DFT results

Formula & Symmetry & System & Method & Remark & Result & experiment \\
\hline
rhombohedral Bi3Ga4As & R3m & - & PET-OMAD-S (machine-learned potential) & - & mean atomic volume 29 Å³/atom & - \\
tetragonal InAuRa2O4 & P4/mmm & -0.75% biaxial strain in the (110) plane & r2SCAN+D3(BJ) & - & mean atomic volume 19 Å³/atom & - \\
tetragonal Pd3NiNb4Ta4 & I4mm & - & DFT-PBEsol & - & E_form -0.2 eV atom⁻¹ & - \\
rhombohedral Zr3O & R-3c & - & DFT-r2SCAN & - & density of electronic states g(E) within roughly 0.2 eV on either side of the Fermi level 0.375 states/eV per atom & - \\
tetragonal Ga4As2BiP & I-4 & +1.6% biaxial strain in the (110) plane, other dimensions held & GFN1-xTB (tight binding) & without LO-TO splitting & maximum zone-center phonon frequency (no LO-TO splitting) 246 cm⁻¹ & - \\
rock-salt TiN & Fm-3m & +1.5% biaxial strain in the (001) plane & GFN1-xTB (tight binding) & - & mean atomic volume 9 Å³/atom & unstrained TiN (Fm-3m): volume = 9.49 Å³/atom (diffraction) \\
orthorhombic O & Cmcm & - & HSE06+D3 & - & theoretical direct band gap 2.275 eV & - \\
2H-WSe2 & P6_3/mmc & +0.75% biaxial strain in the (0001) plane & rev-vdW-DF2 & - & strain energy Es 1.334 meV atom⁻¹; direction-averaged in-plane stress σip (positive for tension) 1.634 GPa & - \\